When Na2In2GeS6 [Cc] is calculated with revTPSS, the average volume per atom is 26 Å³ per atom. In experiments on it, the volume is 25.07 Å³/atom (293 K, diffraction).
We ran BLYP on Ca2Ta2O7 [C2] and found that its average volume per atom is 14 Å³ per atom. As measured, Ca2Ta2O7 (Fd-3m) has a volume of 12.67 Å³/atom (diffraction).
When orthorhombic PdS2 [Pbca] is calculated with vdW-DF-cx, the average volume per atom is 19 Å³ per atom. Experimentally, it has a volume of 18.99 Å³/atom (diffraction).
We ran PBE on Cr5Si3 [I4/mcm, No. 140] and found that its average volume per atom is 12 Å³ per atom. In experiments on it, the volume is 12.18 Å³/atom (diffraction).
When O11Pr2Te4 [C2/c, No. 15] is calculated with rVV10, the average volume per atom is 16 Å³ per atom. Measurements on it find a volume of 14.89 Å³/atom (diffraction).
We ran optB88-vdW on BaMn2P2 [I4/mmm, No. 139] and found that its average volume per atom is 20 Å³ per atom. As measured, BaMn2P2 (I4/mmm) has a volume of 21.29 Å³/atom (diffraction).
We ran LDA on trigonal Te and found that its average volume per atom is 31 Å³ per atom. In the lab, Te (P3121) shows a volume of 33.99 Å³/atom (diffraction).
We ran rVV10 on ErPt2 [Fd-3m] and found that its average volume per atom is 19 Å³ per atom. In experiments on ErPt2 (Fd-3m), the volume is 18.11 Å³/atom (diffraction).
We ran vdW-DF3-opt2 on O3ScSm [Pnma, No. 62] and found that its average volume per atom is 13 Å³ per atom. When it is measured, the volume is 12.70 Å³/atom (diffraction).
We ran PBE on Rh3Th [Pm-3m, No. 221] and found that its average volume per atom is 18 Å³ per atom. Measurements on it find a volume of 17.82 Å³/atom (diffraction).
When Ni31Si12 [P321, No. 150] is calculated with AM05, the average volume per atom is 11 Å³ per atom. As measured, it has a volume of 11.01 Å³/atom (diffraction).
When BaIn2La2Se7 [Pbam, No. 55] is calculated with revTPSS, the average volume per atom is 28 Å³ per atom.
We ran r²SCAN on K2Si2O5 [Cc] and found that its average volume per atom is 15 Å³ per atom. As measured, it has a volume of 15.15 Å³/atom (150 K, diffraction).
We ran r²SCAN on AlLa [Cmcm, No. 63] and found that its average volume per atom is 27 Å³ per atom.
We ran MS2 on CsCdAuS2 [Cmme] and found that its average volume per atom is 28 Å³ per atom. When it is measured, the volume is 27.93 Å³/atom (diffraction).
We ran r2SCANh on B4O7Pb [Pmn2_1, No. 31] and found that its average volume per atom is 9 Å³ per atom. In the lab, B4O7Pb (Pmn21) shows a volume of 8.58 Å³/atom (293 K, diffraction).
We ran PBEsol on Br2LaS2Sb [P2_1/c, No. 14] and found that its average volume per atom is 27 Å³ per atom. When it is measured, the volume is 28.48 Å³/atom (diffraction).
We ran r²SCAN on argyrodite-type Ag8S6Si [Pna2_1, No. 33] (remark: it relaxed far from the starting structure) and found that its average volume per atom is 20 Å³ per atom. In experiments on it, the volume is 19.59 Å³/atom (diffraction).
When fcc Ca [Fm-3m] is calculated with HSE06, the average volume per atom is 44 Å³ per atom. When it is measured, the volume is 43.63 Å³/atom (299 K, diffraction).
When GeMnP2 chalcopyrite is calculated with revPBE, the average volume per atom is 21 Å³ per atom.
We ran optB88-vdW on Gd2O3 [Ia-3, No. 206] and found that its average volume per atom is 16 Å³ per atom. As measured, Gd2O3 (Ia-3) has a volume of 15.70 Å³/atom (diffraction).
When wolframite-type MgO4W [P2/c, No. 13] is calculated with r²SCAN, the average volume per atom is 11 Å³ per atom. When it is measured, the volume is 11.00 Å³/atom (diffraction).
When orthorhombic Sb2Se3 is calculated with RPBE (remark: it relaxed far from the starting structure), the average volume per atom is 40 Å³ per atom. Experimentally, Sb2Se3 (Pnma) has a volume of 26.92 Å³/atom (diffraction).
When tetragonal ClLaO [P4/nmm, No. 129] is calculated with BEEF-vdW, the average volume per atom is 20 Å³ per atom. As measured, it has a volume of 19.47 Å³/atom (293 K, diffraction).